Computed values

DFT-PBEsol gives HfO2 (Pmn2_1, #31) a theoretical smallest direct gap of 3.994 eV. As measured, HfO2 (monoclinic, P21/c) has a smallest direct gap of 5.61 eV (powder, 300 K, diffuse reflectance).
r²SCAN+rVV10 predicts that Sc2CrH6(111) (Fm-3m, #225) (15.0 Å film) has a theoretical smallest direct gap of 0.930 eV.